Computed values

1. Mg3ZnO4 in P-6m2: r²SCAN a-axis lattice constant 3.477 angstrom, lattice parameter c 8.440 angstrom, mass per unit volume 3.802 g/cm³, mean nearest-neighbor separation 2.007 angstrom, d_min(Mg–first shell) 2.007 angstrom, maximum first-shell Mg–neighbour separation r_max 2.113 angstrom
2. BaPtTe in P-6m2: PBEsol (remark: doubtful) mean Fermi velocity ⟨v_F⟩ 3.191 10⁵ m/s
3. Zr4B2SbS in P-6m2: HSE06 mean atomic volume 17.5 Å³/atom
4. ZrTiFeAl3 in R3m: AM05 D(E) averaged from about 0.2 eV below to about 0.2 eV above E_F 1.094 states/eV per atom, spin polarisation of the electronic states near the Fermi level -7.72 %, maximum local spin moment 1.466 μB
5. NbS2 in R-3m, at 1.5 GPa: HSE06+D3(BJ) mean atomic volume 17.9 Å³/atom
6. Al3SbS4Se2 in Cm: LDA E_form -0.80 eV atom⁻¹
7. MgCd4S3Te2 in I-4m2: PBEsol c33 59.30 GPa, c44 19.01 GPa, VRH Poisson's ratio 0.368, longitudinal sound velocity v_l (polycrystalline) 3.787 km/s, S-wave velocity of the polycrystalline material 1.731 km/s, θ_D from elastic constants 191.3 K
8. RbSnP in P3m1: PBEsol mean atomic volume 30.7 Å³/atom
9. NiSnF6 in R-3: LAK maximum local spin moment 1.806 μB
10. Hf2Ta3NbC6 in P-3m1: SevenNet-l3i5 (machine-learned potential) arithmetic mean of the Voigt and Reuss shear moduli 164.4 GPa, E_VRH 414.9 GPa, c11 492.6 GPa, c12 170.6 GPa, c13 201.9 GPa, c33 484.2 GPa
11. Cs2TaSBr5 in I4mm: PBEsol c33 16.50 GPa, c44 6.94 GPa, VRH Poisson's ratio 0.272, longitudinal sound velocity v_l (polycrystalline) 2.015 km/s, S-wave velocity of the polycrystalline material 1.127 km/s, θ_D from elastic constants 116.1 K
12. BaCuSn3 in I4mm, -0.5% biaxial strain in the (100) plane: MACE-MPA-0 (machine-learned potential) mean atomic volume 27.4 Å³/atom
13. Mg5ZnO6 in P4/mmm: r²SCAN mean atomic volume 9.3 Å³/atom
14. LiIn2SbTe2 in I-4m2: r²SCAN mass per unit volume 5.004 g/cm³, mean nearest-neighbor separation 2.788 angstrom, a-axis lattice constant 4.577 angstrom, lattice parameter c 19.44 angstrom, ⟨d_NN⟩ (Li site, 4-fold coordination) 2.758 angstrom
15. SrSiAs2 in I-42d: r²SCAN a-axis lattice constant 7.098 angstrom, lattice parameter c 8.084 angstrom, mass per unit volume 4.331 g/cm³, mean nearest-neighbor separation 2.547 angstrom, mean bond length at the As site for 2-fold coordination 2.349 angstrom
16. TlK4CuO2S in P4/mmm: HSE06 E_form -0.92 eV atom⁻¹
17. Al3B2As5 in Imm2, +1.5% biaxial strain in the (100) plane: HSE06 calculated VBM–CBM gap 1.27 eV
18. Zn3Al in Pm-3m: r²SCAN D(E) averaged from about 0.2 eV below to about 0.2 eV above E_F 0.284 states/eV per atom, mean Fermi velocity ⟨v_F⟩ 14.01 10⁵ m/s, polarization-averaged intraband plasma energy 11.55 eV, direction-averaged resistivity scaling figure of merit (ρ_0λ) 6.143 10⁻¹⁶ Ω m²
19. NbPd in Pmma: r²SCAN E_form -0.27 eV atom⁻¹
20. Bi2O3 in Fdd2: r²SCAN (remark: doubtful: it relaxed to a cell whose proportions differ from the given one's by over 8%) mean atomic volume 24.4 Å³/atom [experimental value: Bi2O3 (P-421c): volume = 16.91 Å³/atom (diffraction)]
21. Li3CeBi2 in P-3m1: mTASK maximum local spin moment 1.027 μB
22. sodalite-type Ca4Al6O13: HSE12s frequency of the lowest Γ-point optical mode (negative values denote imaginary frequencies) 77.01 1/cm
23. α-Ti, (10-10) plane strained biaxially by -1.2%: HSE06 D(E) averaged from about 0.2 eV below to about 0.2 eV above E_F 0.570 states/eV per atom, mean Fermi velocity ⟨v_F⟩ 4.244 10⁵ m/s, strain energy per atom 3.264 meV atom⁻¹, avg. in-plane stress (+ = tension) -2.509 GPa
24. Mg2Zn3Te5 in Imm2: r²SCAN (remark: without LO-TO splitting) highest-frequency Γ mode without LO–TO splitting 272 1/cm